DFT results

| compound | symmetry | system | method | result | lab value |
|---|---|---|---|---|---|
| 1T-SnSe₂ | - | +3% (0001) biaxial strain, out-of-plane dimension fixed | rev-vdW-DF2 | lowest optical phonon at the zone centre (negative if imaginary) 116.4 cm⁻¹ | - |
| heazlewoodite-type Ni₃Se₂ | - | -1.5% (0001) biaxial strain, out-of-plane dimension fixed | PBEsol | lowest optical phonon at the zone centre (negative if imaginary) 162.4 cm⁻¹ | - |
| cubic CaCl₂ | Fm3̄m, #225 | +3% (001) biaxial strain, out-of-plane dimension fixed | AM05 | lowest optical phonon at the zone centre (negative if imaginary) 115.7 cm⁻¹; mean electronic relative permittivity 3.070; long-wavelength refractive index (mean over directions) 1.752; birefringence (extraordinary less ordinary index) -0.004 | unstrained CaCl2 (hydrophilite, Pnnm): refractive index = 1.605 (at 589 nm) |
| hexagonal CdTe | P6₂22, #180 | - | PET-OMAD-S (machine-learned potential) | lowest optical phonon at the zone centre (negative if imaginary) 18.90 cm⁻¹ | - |
| trigonal HfTiN₂ | P3m1, #156 | - | MACE-MPA-0 (machine-learned potential) | lowest optical phonon at the zone centre (negative if imaginary) 66.34 cm⁻¹ | - |
| rhombohedral LiBiO₂ | R3̄m, #166 | - | SevenNet-l3i5+D3(BJ) (machine-learned potential) | lowest optical phonon at the zone centre (negative if imaginary) -94.60 cm⁻¹ | - |
| Na6CTe | P-6m2 | - | PET-OMat-S (machine-learned potential) | lowest optical phonon at the zone centre (negative if imaginary) -85.60 cm⁻¹ | - |
| rhombohedral MoRe₃S₄Te₄ | R3m, #160 | - | SevenNet-l3i5 (machine-learned potential) | lowest optical phonon at the zone centre (negative if imaginary) 59.31 cm⁻¹ | - |
| rhombohedral In₂Al₃NP₄ | R3m, #160 | - | PET-MAD-S 1.6 (machine-learned potential) | lowest optical phonon at the zone centre (negative if imaginary) 41.47 cm⁻¹ | - |
| RuSi2 | Fm-3m | - | PW91 | lowest optical phonon at the zone centre (negative if imaginary) 225.7 cm⁻¹ | - |
| cubic MgPb₂TeO₆ | Fm3̄m, #225 | biaxially strained by -0.75% in the (001) plane | PBEsol | lowest optical phonon at the zone centre (negative if imaginary) -124.0 cm⁻¹ | - |
| Rb2PtF6 | P-3m1 | +0.75% shear strain between [11-20] and [1-100] | r2SCAN | lowest optical phonon at the zone centre (negative if imaginary) 75.89 cm⁻¹; mean electronic relative permittivity 2.370; long-wavelength refractive index (mean over directions) 1.540 | unstrained Rb2PtF6 (P-3m1): refractive index = 1.512 (powder, at 589 nm, along c, grain immersion in white light) |
| cubic TaMo | Pm3̄m, #221 | biaxially strained by +0.5% in the (111) plane | SevenNet-l3i5 (machine-learned potential) | lowest optical phonon at the zone centre (negative if imaginary) 154.4 cm⁻¹ | - |
| TiSiC2 | R3m | - | PET-OMAD-S (machine-learned potential) | lowest optical phonon at the zone centre (negative if imaginary) 71.50 cm⁻¹ | - |
| hexagonal WMoS₂Te₂ | P6̄m2, #187 | biaxially strained by -1.6% in the (0001) plane | rVV10 | lowest optical phonon at the zone centre (negative if imaginary) 27.29 cm⁻¹ | - |
| monoclinic Cu₂InGaO₄ | P2/m, #10 | lattice parameters set to Cu₂InAlO₄ values | PBEsol | lowest optical phonon at the zone centre (negative if imaginary) 41.88 cm⁻¹ | - |
| trigonal Ca₂SbCl | P3m1, #156 | - | PBE | lowest optical phonon at the zone centre (negative if imaginary) 66.60 cm⁻¹ | - |
| cubic SiC₇ | P4̄3m, #215 | biaxially strained by +2% in the (001) plane | PBE | lowest optical phonon at the zone centre (negative if imaginary) 518.6 cm⁻¹; mean electronic relative permittivity 6.586 | - |
| anatase-type ZrO₂ | - | biaxially strained by +2% in the (001) plane | BLYP | lowest optical phonon at the zone centre (negative if imaginary) 131.3 cm⁻¹; mean electronic relative permittivity 4.406; long-wavelength refractive index (mean over directions) 2.099; birefringence (extraordinary less ordinary index) -0.034 | unstrained ZrO2 (phase not stated): electronic permittivity = 4.8 (from refractive index squared), refractive index = 2.19, size of the birefringence = 0.07 |
| PtNiSi | F-43m | at 2.5 GPa | PBEsol | lowest optical phonon at the zone centre (negative if imaginary) 197.6 cm⁻¹ | - |
| monoclinic Ge₅C₇ | Cm, #8 | - | PET-MAD-S 1.6 (machine-learned potential) | lowest optical phonon at the zone centre (negative if imaginary) 54.18 cm⁻¹ | - |
| hexagonal Be₂GaN₂Cl | P6̄m2, #187 | lattice parameters set to Be₂LuN₂Cl values | PBE | lowest optical phonon at the zone centre (negative if imaginary) -296.2 cm⁻¹ | - |
| half-Heusler LuNiBi | F4̄3m, #216 | - | SevenNet-l3i5 (machine-learned potential) | lowest optical phonon at the zone centre (negative if imaginary) 111.3 cm⁻¹ | - |
| tetragonal TaVS₅ | I4mm, #107 | - | SevenNet-l3i5 (machine-learned potential) | lowest optical phonon at the zone centre (negative if imaginary) -152.6 cm⁻¹ | - |
| tetragonal PtNiAl₂ | P4/mmm, #123 | under +2.25% shear between [010] and [001] | optB88-vdW | lowest optical phonon at the zone centre (negative if imaginary) 89.51 cm⁻¹ | - |
| tetragonal SrAl₄ | I4/mmm, #139 | biaxially strained by +0.8% in the (100) plane | PET-MAD-S 1.6 (machine-learned potential) | lowest optical phonon at the zone centre (negative if imaginary) 89.46 cm⁻¹ | - |
| rhombohedral CrNbCN | R3m, #160 | - | PET-OMat-S (machine-learned potential) | lowest optical phonon at the zone centre (negative if imaginary) 171.0 cm⁻¹ | - |
| trigonal SnSi₅ | P3m1, #156 | - | GFN1-xTB (tight binding) | lowest optical phonon at the zone centre (negative if imaginary) 51.67 cm⁻¹ | - |
| GaAlSb2 | P-4m2 | - | r2SCAN | lowest optical phonon at the zone centre (negative if imaginary) 65.01 cm⁻¹ | - |
| anti-NiAs-type NbN | - | +1% (0001) biaxial strain, out-of-plane dimension fixed | PBEsol | lowest optical phonon at the zone centre (negative if imaginary) 164.9 cm⁻¹ | - |
| orthorhombic NbMo | Cmmm, #65 | +3% (100) biaxial strain, out-of-plane dimension fixed | r2SCAN | lowest optical phonon at the zone centre (negative if imaginary) 184.5 cm⁻¹ | - |
| InGaN2 | P3m1 | -0.75% biaxial strain in the (0001) plane | LDA | lowest optical phonon at the zone centre (negative if imaginary) 105.1 cm⁻¹ | - |